Calculated properties

[B3LYP] B2 RuGa: net spin moment = 0.00 μB/atom
[r²SCAN] CsCl-type YAg: heat of formation = -0.33 eV per atom; vs lab value: formation enthalpy -53.6 kJ/mol
[GGA-PBEsol] europium diselenide (EuSe₂) (I4/mcm): spin magnetic moment μ_S on the europium atom = 6.67 μB
[B3LYP] RbTbSe₂ (R3̄m) (remark: 4f levels left out): theoretical min. direct gap = 3.98 eV
[GGA-PBE] ferroselite (iron diselenide): heat of formation = -0.36 eV per atom; vs lab value: formation enthalpy -108.7 kJ/mol (298 K)
[HSE06+D3] layered perovskite lanthanum dititanate (P2₁): volume per atom = 12.3 Å3/atom; vs lab value: volume 12.65 Å³/atom (diffraction)
[revTPSS] rock salt lanthanum monotelluride: orientation-averaged shear modulus G = 22.5 GPa, isotropic modulus of elasticity E = 59.8 GPa, Poisson's ratio (polycrystalline average) = 0.330, elastic tensor component C11 = 155 GPa, elastic tensor component C12 = 10.5 GPa, elastic tensor component C13 = 10.5 GPa
[optB88-vdW] orthorhombic divanadium carbide: volume per atom = 10.9 Å3/atom; vs lab value: volume 10.99 Å³/atom (diffraction)
[optB88-vdW] ilmenite iron(II) titanate (R3̄): spin magnetic moment μ_S on the iron atom = 3.35 μB; vs lab value: ordered moment 4 μB (for Fe, approximate, neutron diffraction)
[GGA-PBE] Li₂In₂SiSe₆ (Cc): heat of formation = -0.76 eV per atom
[optB86b-vdW] cubic barium zirconate (remark: without LO-TO splitting): highest optical phonon frequency at Γ = 502 1/cm; vs lab value: highest zone-centre phonon 516 cm⁻¹ (cubic perovskite, single crystal, infrared reflectivity with Kramers-Kronig analysis)
[HSE06+D3] cubic strontium fluoride: Debye temperature = 378 K; vs lab value: Debye temperature 374.7 K (fluorite, 298 K, from elastic constants, Hill average of single-crystal constants, ultrasonic pulse)
[r²SCAN0] orthoferrite TmFeO₃ (remark: 4f moments left out): spin magnetic moment μ_S on the iron atom = 4.05 μB
[r²SCAN, corrected for spin-orbit coupling] ScAu₂ (I4/mmm): heat of formation = -0.90 eV per atom; vs lab value: formation enthalpy -250.2 kJ/mol (high-temperature direct synthesis calorimetry)
[GGA-PBEsol] B2 thallium chloride: unit-cell parameter a = 3.769 Å; vs lab value: a = 3.83 Å (CsCl type, 298 K)
[vdW-DF3-opt2] GaV₄S₈ (F4̄3m): unit-cell parameter a = 9.581 Å; vs lab value: a = 9.661 Å (300 K, X-ray powder diffraction)
[LAK] Cr₅B₃ (I4/mcm): heat of formation = -0.15 eV per atom; vs lab value: formation enthalpy -248.9 kJ/mol (tetragonal, 298 K)
[HSEsol] hcp ruthenium (P6₃/mmc): volume per atom = 12.9 Å3/atom; vs lab value: volume 13.57 Å³/atom (diffraction)
[vdW-DF2] thorium oxysulfide (ThOS) (P4/nmm): heat of formation = -3.33 eV per atom
[RPBE] hexagonal gallium nitride: heat of formation = -0.30 eV per atom; vs lab value: formation enthalpy -37.7 kcal/mol (N2 equilibrium pressure)
[AM05] AlTi4N3 (P63/mmc) (remark: the same as without the splitting, since it is a metal in AM05): highest phonon frequency as q → 0 including the nonanalytic term = 622 1/cm
[HSE06+D3] ceria (CeO₂) (Fm3̄m): unit-cell parameter a = 5.356 Å; vs lab value: a = 5.408 Å (polycrystal, X-ray diffraction)
[BEEF-vdW, with its ensemble's spread] potassium metaborate (KBO₂) (R3̄c): heat of formation = -2.33 eV per atom; vs lab value: formation enthalpy -981.6 kJ/mol (298.15 K)
[BLYP] CePt (Cmcm): unit-cell parameter a = 3.983 Å, b = 11.525 Å, lattice parameter c = 4.456 Å; vs lab value: a = 3.884, b = 10.845, c = 4.516 Å (diffraction, on the paper's own axes)
[PBE0] CsCl-type ScAl: heat of formation = -0.49 eV per atom
[PBE+U] rutile cobalt(II) fluoride: heat of formation = -2.36 eV per atom; vs lab value: formation enthalpy -666 kJ/mol (tetragonal)
[HSE] cubic silver phosphate: volume per atom = 14.0 Å3/atom; vs lab value: volume 13.68 Å³/atom (diffraction)
[GGA-PBEsol] Heusler Co₂MnGe: heat of formation = -0.25 eV per atom; vs lab value: formation enthalpy -126.4 kJ/mol (powder, 298 K, high-temperature direct synthesis calorimetry)
[r²SCAN-L] NaCl-type ytterbium arsenide: unit-cell parameter a = 5.797 Å; vs lab value: a = 5.698 Å (NaCl type)
[r²SCAN+rVV10] NaCeP₂Se₆ (P2₁/c): net spin moment = 0.10 μB/atom
[HSEsol] K₂ZnSn₂Se₆ (P4/ncc): heat of formation = -0.82 eV per atom
[GGA-PBEsol] Cd₄As₂Br₃ (Pa3̄): heat of formation = -0.46 eV per atom